First-principles data

## L10 NiCu [P4/mmm]
PBE results
mean Fermi velocity: 2.716 10⁵ m/s

## Cs2Pb2Br3Cl3 [R-3m, rhombohedral], (0001) plane strained biaxially by -1%
SevenNet-0 (machine-learned potential) results
volume: 40.3 Å³ per atom

## AuAl [R-3m, rhombohedral]
r²SCAN results
lattice constant a: 3.098 Å
lattice constant c: 12.12 Å
density: 11.07 g/cm³
mean distance to the nearest neighbour: 2.698 Å
measured: AuAl (monoclinic B31, P21/m): density = 10.7 g/cm³

## Sc5In2N7 [C2/m, monoclinic], (010) plane strained biaxially by -0.8%
SevenNet-0 (machine-learned potential) results
volume: 11.7 Å³ per atom

## CaTaTe3 [P63/mmc], on the lattice of SrTaTe3
PBE results
density of states within about 0.2 eV of the Fermi level: 0.473 states/eV per atom

## FeNiB2 [P2/c, monoclinic]
MS2 results
net moment: 0.15 μB per atom

## TiTa5Ru6 [P2/m, monoclinic], at a pressure of 6 GPa
r²SCAN results
volume: 15.2 Å³ per atom

## SnGe [P63mc, hexagonal]
PBEsol results
density: 5.584 g/cm³
mean distance to the nearest neighbour: 2.640 Å
lattice constant a: 4.307 Å
lattice constant c: 7.082 Å
shortest distance from Sn to another atom: 2.640 Å

## WTiS2Se2 [P3m1, trigonal]
rev-vdW-DF2 results
lattice constant a: 3.345 Å
lattice constant c: 12.15 Å
density: 6.401 g/cm³
mean distance to the nearest neighbour: 2.462 Å

## w-BN, uniaxial strain ∥ [0001]: +1.5%
PBEsol+D3(BJ) results
volume: 5.9 Å³ per atom
measured: unstrained BN (F-43m): volume = 5.91 Å³/atom (diffraction)

## Si3C [R3m, rhombohedral]
LDA results
calculated band gap: 0.00 eV

## B2NP [P3m1]
HSE06 results
calculated smallest direct gap: 1.802 eV